DFT results

M'-YTaO4 [P2/c], +2.4% shear strain between [100] and [010] / BEEF-vdW / calculated band-gap energy: 4.10 eV; vs experiment: YTaO4 (P2/c): optical gap 5.1 eV (at an unstated temperature, from absorption and luminescence, on a powder)
Hf4SnS9Se [P3m1], at 8 GPa / PBEsol0 / calculated band-gap energy: 1.49 eV
Ga2MnPb2O6 [R-3m, no. 166], pressure: 5 GPa / r2SCAN / calculated band-gap energy: 0.00 eV
matlockite-type GdOCl, uniaxial strain ∥ [001]: +3%, transverse dimensions constant / HSE06 / calculated band-gap energy: 6.08 eV
Pb5SnSe6 [P-3m1], +3% biaxial strain in the (11-20) plane, other dimensions held / r2SCAN / calculated band-gap energy: 0.50 eV
Al5NiCoRu3 [P4mm, no. 99] / r²SCAN+rVV10 / calculated band-gap energy: 0.00 eV
AlPd3 [Cmmm, no. 65] / HSE03 / calculated band-gap energy: 0.00 eV
Ti2CaBaO6 [Pmm2, no. 25], in the BaSrTi2O6 lattice / HLE16 / calculated band-gap energy: 2.25 eV
BaGe3Te4 [Pm, no. 6], +1.5% (100) biaxial strain / PBEsol+SOC / calculated band-gap energy: 0.50 eV
CuMn4V5 [P4/mmm, no. 123], pressure: 6 GPa / v2-sregTM / calculated band-gap energy: 0.00 eV
PbGe4O9 [C2] / evGW0@PBEsol / calculated band-gap energy: 5.47 eV
Ga7P2As4Sb [R3m, no. 160] / HSE12s / calculated band-gap energy: 0.58 eV